Task: estimate the GW (G0W0@HSE06) result for S_Se (site 1 of 2) in CdSe in Pmmn (site fraction 1/12).
Answer: calculated largest energy gap near the Fermi level 1.756 eV and calculated HOMO-LUMO energy gap ΔE_HL 1.756 eV
As measured, undoped CdSe (P63mc) has a band gap of 1.74 eV (300 K).

Q: What does DFT (r2SCAN) give for LaBiO3 in Pnma?
A: The lattice constant a is 6.540 Å, the lattice constant b is 8.744 Å, the unit-cell parameter c is 6.004 Å, the ρ is 7.659 g/cm³, the nearest-neighbor distance averaged over all atoms is 2.198 Å and the shortest interatomic contact is 2.126 Å.

Q: What does DFT (r2SCAN) give for a neutral Mo vacancy in ZrV4Mo in F-43m (24-atom cell)?
A: The maximum displacement of a host atom from its unrelaxed position is 0.137 Å.

Task: estimate the hybrid DFT (HSE06) result for neutral V_Sr in SrPdZnGa in R3m (relative to the pure elements, supercell of 32 atoms) (remark: doubtful: it includes the strain energy of another functional's geometry).
Answer: formation enthalpy 2.5 eV

Task: estimate the HSEsol result for the (010) surface plane of FeNi5 in Cmmm (slab thickness = 5.2 Å) (remark: doubtful: it includes the strain energy of another functional's geometry).
Answer: E_surf 2.3 J/m2

Task: estimate the DFT (PBEsol) result for neutral v_F (site 2 of 2) in KBaVF6 in P3m1 (relative to the pure elements, supercell of 27 atoms).
Answer: formation enthalpy 5.1 eV

Q: What does r²SCAN+rVV10 give for La2Ni2In in P4/mbm?
A: The calculated VBM–CBM gap is 0.0 eV.
Measurements on it find a band gap of 0 eV (a metal, no gap).

Task: estimate the DFT (r2SCAN) result for neutral Al_i in ordered Hf0.5Zr1.5AlC in P3m1 (32-atom supercell).
Answer: density of states within about 0.4 eV of the Fermi energy 0.303 states/eV per atom

Task: estimate the PBEsol+U result for the (010) surface plane of Ba2CoB2O6 in C2/m (slab thickness = 7.9 Å) (remark: not the ground state).
Answer: largest local magnetic moment (spin contribution) 2.742 Bohr magnetons

Q: What does DFT (PBEsol) give for Fe_Nb in monoclinic LaNbO4 (site fraction 1/4) (remark: doubtful: the cells may differ in a second way, such as a distortion that only some of them made, so their differences needn't come from the stated change)?
A: The lattice constant a is 7.260 Å, the lattice constant b is 11.48 Å, the unit-cell parameter c is 5.150 Å and the atomic volume change ΔΩ/Ω_0 is -2.163 %.

Q: What does DFT (r2SCAN) give for GaBiTe2 in R-3m?
A: The calculated VBM–CBM gap is 0.3 eV.

Task: estimate the MS-B86bl result for a neutral N vacancy (site 5 of 5) in Nb3Mo3CN5 in P3m1 (48-atom cell, from the pure elements) (remark: doubtful: it includes the strain energy of another functional's geometry).
Answer: formation enthalpy 1.4 eV